MgS (F-43m) by r²SCAN -> bulk modulus K 60 GPa; vs expt.: MgS (Fm-3m): bulk modulus = 78.9 GPa (powder, high-pressure equation of state)
In3CdGeN5 (P21, no. 4) by r²SCAN -> bulk modulus K 147 GPa
V2SiO4 (Imma, no. 74) by r²SCAN -> bulk modulus K 188 GPa
Fe3Mn2Si (P4mm, no. 99) by r²SCAN -> bulk modulus K 134 GPa